Simulation summary

crystal, symmetry, system, theory, remark, result, experiment
Ni2MnGa, I4/mmm, -, r²SCAN, -, mass density 8.38 g/cm3; E_compound − E_competing phases -38 meV atom⁻¹; cohesive energy (E_coh) 4.23 eV/atom; DOS(EF) 0.35 per eV per atom, "Ni2MnGa (cubic austenite, Fm-3m): density = 8.1 g/cm³ (single crystal, composition close to stoichiometric)"
Pd3VTe4, P-43m, -, PBE, -, mass density 6.36 g/cm3; E_compound − E_competing phases 27 meV atom⁻¹; cohesive energy (E_coh) 3.59 eV/atom; DOS(EF) 1.16 per eV per atom, -
SmZn3As4, R3m, -, r²SCAN, 4f moments left out, magnetic moment 0.0 μ_B/atom, -
CrTeI, I41md, -, r²SCAN+rVV10, -, formation energy -0.5 eV/atom, -
RbLu2F7, P4/mbm, -, PBE, -, volume per atom 16 Å^3/atom, -
Ca2CrMoO6, P2_1/c, -, r²SCAN+U, -, computed E_gap 0.9 eV, -
EuSeO3, R3m, -, r²SCAN, -, formation energy -1.9 eV/atom, -
Li3NiCoO5, P-1, element: Li, "PBEsol, harmonic", -, single-axis r.m.s. vibration amplitude of lithium at 298 K calculated with the PBEsol functional 0.108 Å, -
KTlCrCl4, P2_1, -, r²SCAN+rVV10, -, mass density 3.82 g/cm3; cohesive energy (E_coh) 3.38 eV/atom, -
Mn4Ni4PtCd, R-3m, -, r²SCAN, -, magnetic moment 1.9 μ_B/atom, -
SrCrSi2O6, P-1, -, r²SCAN+rVV10, -, maximum local magnetic moment 2.77 μB; spontaneous magnetization 0.00 T; energy of the lowest non-ferromagnetic order relative to the ferromagnetic state -251 meV per magnetic atom, -
SrAgO2, P4/mmm, -, r²SCAN, -, O2 release energy 1.25 eV per molecule; weight fraction released as O2 in the first step 3.5 %, -
LiOH·4H2O, P1, -, r²SCAN+D4, -, formation energy -1.2 eV/atom, -
sodium triborate, C2, -, PBE, -, magnetic moment 0.0 μ_B/atom, -
Th2ScH6, Immm, -, r²SCAN+rVV10, -, shear modulus 39 GPa; Young's modulus E 103 GPa, -
europium(II) tetraborate, C2, -, HSE06, -, Eg (HSE06) 4.79 eV, -
U3BC3, P4/nmm, -, r²SCAN, -, formation energy -0.4 eV/atom, -
dimanganese phosphide, F-43m, -, r²SCAN, -, computed E_gap 0.0 eV, "Mn2P (P-62m): band gap = 0 eV (a metal, no gap)"
TiAu2, I4/mmm, -, r²SCAN, -, formation energy -0.5 eV/atom, -
dilithium cyanamide, I4/mmm, -, HSE06, -, formation energy -0.7 eV/atom, -
Sr2FeOsO6, Fm-3m, -, r²SCAN, -, volume per atom 12 Å^3/atom, -
RbBeF3, Pm-3m, -, PBE, -, magnetic moment 0.0 μ_B/atom, -
NbTeBr3, P2/c, -, HSE06, -, computed direct band gap 1.67 eV, -
Cs3MnBr5, I4/mcm, -, r²SCAN+U+rVV10, -, volume per atom 38 Å^3/atom, volume = 39.83 Å³/atom (diffraction)
NiAs-type vanadium monotelluride, P6_3/mmc, -, PBE, -, mass density 6.79 g/cm3; E_compound − E_competing phases 66 meV atom⁻¹; cohesive energy (E_coh) 4.15 eV/atom; DOS(EF) 0.02 per eV per atom, -
K2AlCl4F, P4/mmm, -, r²SCAN+rVV10, -, mass density 2.30 g/cm3; E_compound − E_competing phases 14 meV atom⁻¹; cohesive energy (E_coh) 3.91 eV/atom, -
CsLiS, P2_13, -, r²SCANh, -, volume per atom 27 Å^3/atom, -
DyRhPt6, Fm-3m, -, r²SCAN, -, mass density 18.66 g/cm3; E_compound − E_competing phases 35 meV atom⁻¹; DOS(EF) 1.18 per eV per atom, -
Li2PtAs2, P2_1/c, -, r²SCAN+rVV10, -, B0 73 GPa, -
Tl2ZnBr4, P212121, -, r²SCAN+rVV10, -, volume per atom 32 Å^3/atom, -
Cs2Co2O5, R-3m, -, r²SCAN+U, -, maximum local magnetic moment 2.78 μB; spontaneous magnetization 0.00 T; energy of the lowest non-ferromagnetic order relative to the ferromagnetic state -534 meV per magnetic atom, -
GdNi3IrB, P6/mmm, -, r²SCAN, the magnetic order is undecided, maximum local magnetic moment 7.04 μB; spontaneous magnetization 0.97 T; absolute spin polarisation at the Fermi level 32 %; energy of the lowest non-ferromagnetic order relative to the ferromagnetic state 0.0 meV per magnetic atom, -